{"formula": "ordered Zr0.25Ti0.75Si2", "sg": "No. 38", "xc": "r2SCAN meta-GGA", "unit-cell parameter a [angstrom]": 7.172, "b-axis length [angstrom]": 3.573, "unit-cell parameter c [angstrom]": 13.92}
{"formula": "Tl3AsO4", "sg": "P63", "case": "Si substituting for As, 1 in 4", "xc": "DFT (PBE)", "unit-cell parameter a [angstrom]": 9.005, "unit-cell parameter c [angstrom]": 5.310, "⟨d_NN⟩ (dopant site, 4-fold coordination) [angstrom]": 1.655, "volume change per atom [%]": -3.439}
{"formula": "MgCu2O3", "sg": "No. 59", "xc": "DFT (PBEsol)", "unit-cell parameter a [angstrom]": 4.021, "b-axis length [angstrom]": 9.318, "unit-cell parameter c [angstrom]": 3.180, "calculated density [g/cc]": 5.558, "average nearest-neighbor distance ⟨d_NN⟩ [angstrom]": 1.925, "closest atom–atom distance [angstrom]": 1.890, "experimental value": "a = 4, b = 9.35, c = 3.19 Å (diffraction, on the paper's own axes)"}
{"formula": "Ge2As2Te5", "sg": "P-3m1", "xc": "rev-vdW-DF2", "unit-cell parameter a [angstrom]": 4.144, "unit-cell parameter c [angstrom]": 16.70, "experimental value": "a = 4.084, c = 17.01 Å (trigonal)"}
{"formula": "AgAu2", "sg": "Immm", "xc": "DFT (PBEsol)", "unit-cell parameter a [angstrom]": 2.854, "b-axis length [angstrom]": 4.096, "unit-cell parameter c [angstrom]": 8.642, "calculated density [g/cc]": 16.50, "average nearest-neighbor distance ⟨d_NN⟩ [angstrom]": 2.854, "closest atom–atom distance [angstrom]": 2.854}
{"formula": "ilmenite-type magnesium titanate", "case": "Sb replacing Mg, substituted fraction x = 1/8", "xc": "DFT (PBE)", "unit-cell parameter a [angstrom]": 5.147, "unit-cell parameter c [angstrom]": 14.16, "⟨d_NN⟩ (dopant site, 6-fold coordination) [angstrom]": 2.247, "volume change per atom [%]": 2.919}
{"formula": "RbCuHfN2", "sg": "No. 115", "case": "Pd replacing Cu, substituted fraction x = 1/6", "xc": "DFT (PBE)", "unit-cell parameter a [angstrom]": 3.801, "unit-cell parameter c [angstrom]": 6.647, "⟨d_NN⟩ (dopant site, 4-fold coordination) [angstrom]": 2.263, "volume change per atom [%]": 1.952}
{"formula": "NbSSe", "case": "P substituting for Se in a sheet, 1 in 12", "xc": "DFT (PBEsol)", "unit-cell parameter a [angstrom]": 3.354, "distance between the outermost atomic planes [angstrom]": 3.340, "⟨d_NN⟩ (dopant site, 3-fold coordination) [angstrom]": 2.462, "relative variation of the area per atom [%]": -0.210}